First-principles data

Calculations on the (110) surface of Ge2N2O (Imm2) (8.8 Å film) with MACE-MPA-0 (machine-learned potential) yield a surface energy of 1.54 J/m2.
Calculations on Co5Fe2 (C2/m, #12) with PET-OMat-S (machine-learned potential) yield a volume of 11.1 Å³/atom.
When undoped MgSiN2 (wurtzite-type superstructure, orthorhombic, Pna21) is measured, the band gap is 5.6 eV (powder, X-ray absorption and emission spectroscopy). With HSE06@PBE, we obtain for a V(N)⁰ center (site 1 of 2) in beta-NaFeO2-type magnesium silicon nitride (periodic cell with 32 atoms) a theoretical widest gap near the Fermi level of 1.833 eV, a theoretical gap between filled and empty levels of 1.231 eV, a net spin moment of the cell of 1 μB and a largest spin moment on one atom of 0.142 μB.
Calculations on a neutral Bi vacancy (3-fold site) in LaBi2FeO6 (R3) (30-atom cell) with DFT-PBEsol yield a net spin moment of the cell of 10 μB and a largest spin moment on one atom of 3.701 μB.